SiO2 [Ima2] / rigid-ion Morse (force field) (remark: doubtful) / V/N 19.0 A^3/atom [experiment: SiO2 (P3221): volume 12.58 Å³/atom (298 K, diffraction)]
cubic LaAlO3 [Pm-3m], +1.5% uniaxial strain along [110] / PBE / V/N 11.2 A^3/atom [experiment: unstrained LaAlO3 (Pm-3m): volume 11.08 Å³/atom (diffraction)]
vacancy-ordered double perovskite Cl₆Rb₂Sn / PET-OMAD-S (machine-learned potential) / V/N 28.6 A^3/atom [experiment: volume 28.94 Å³/atom (diffraction)]
CoGeNiSi [Pmc2₁] / PBEsol / V/N 12.3 A^3/atom
ordered Cd₀.₅Zn₀.₅Se [R3m], +1.5% biaxial strain in the (0001) plane / Stillinger-Weber (force field) / V/N 25.6 A^3/atom
LaPd₂Sn [P4/mmm] / r2SCAN / V/N 21.4 A^3/atom
TaSeTe [P3m1] / PBE+D3(BJ) / V/N 23.2 A^3/atom
NiAs-type AsTi [P6₃/mmc] / PBEsol / V/N 17.1 A^3/atom
Al₂As₄BGa [P4̄2m], +2.4% biaxial strain in the (001) plane / MACE-MPA-0 (machine-learned potential) / V/N 21.5 A^3/atom
Pt₂TiZn [Fm3̄m] / PBE / V/N 15.3 A^3/atom
ordered W₀.₇₅Mo₀.₂₅Ge₀.₂₅Si₁.₇₅ [I4mm], -3% biaxial strain in the (110) plane / SevenNet-0 (machine-learned potential) / V/N 13.6 A^3/atom
orthorhombic GeNi₂ / PBE / V/N 12.0 A^3/atom
h-BN-type MgO / SevenNet-l3i5 (machine-learned potential) / V/N 11.4 A^3/atom [experiment: MgO (Fm-3m): volume 9.33 Å³/atom (diffraction)]
HgCdSeTe [I-4m2] / Stillinger-Weber (force field) / V/N 30.8 A^3/atom
SrMnTiSe4 [Imma], +3% biaxial strain in the (001) plane / PBEsol / V/N 25.7 A^3/atom
CdCl₆Cs₂Pb [P4/mmm] / PET-MAD-S 1.6+D3(BJ) (machine-learned potential) / V/N 32.3 A^3/atom